Computed values

compound	space group	case	measured	method	remark	result
CBr4N2S3	No. 33	at a pressure of 2 GPa	-	LDA	-	computed minimum vertical band gap 1.187 eV
CrV2WN4	No. 187	-	-	PET-OMat-S (machine-learned potential)	-	Hill shear modulus 210.0 GPa; Young's modulus (Voigt–Reuss–Hill average) 522.3 GPa; c11 611.6 GPa; c12 181.6 GPa; c13 168.1 GPa; c33 819.9 GPa
Fe2ZnSi	P4/mmm	-	-	GGA-PBEsol	-	c12 165.0 GPa; c13 160.6 GPa; c44 152.9 GPa; highest spin moment of any atom 0.712 μ_B; shear sound speed (polycrystalline) 3.682 km s⁻¹; Debye temperature ΘD from the average sound velocity 549.7 K
Pb2ZrTiO6	No. 225	-	-	GGA-PBEsol	-	c44 2.53 GPa; Voigt-Reuss-Hill Poisson ratio ν_VRH 0.436
B1 NaF	-	+1.6% (001) biaxial strain	unstrained NaF (Fm-3m): volume = 12.44 Å³/atom (303 K, diffraction)	SevenNet-l3i5 (machine-learned potential)	-	mean atomic volume 13 A^3/atom
C8H4N2	P21/c	-	-	DSH	-	computed Eg 5.9 eV
CuCrTe2	No. 8	-	-	MACE-MPA-0 (machine-learned potential)	not the ground state	Hill shear modulus 23.42 GPa; Young's modulus (Voigt–Reuss–Hill average) 62.28 GPa; frequency of the highest optical mode at Γ in the computed cell 220.4 cm⁻¹; Voigt-Reuss-Hill Poisson ratio ν_VRH 0.330; longitudinal sound velocity vl (polycrystalline) 3.815 km s⁻¹; shear sound speed (polycrystalline) 1.923 km s⁻¹
Ta2Nb9	No. 12	uniaxial strain ε = +3% along [001]	-	r²SCAN	-	a-axis length 13.68 angstrom; b-axis lattice constant 4.584 angstrom; lattice constant c 7.394 angstrom; ρ_calc 10.00 g/cc; average nearest-neighbor distance 2.816 angstrom; shortest Nb–neighbor distance in the first coordination shell 2.813 angstrom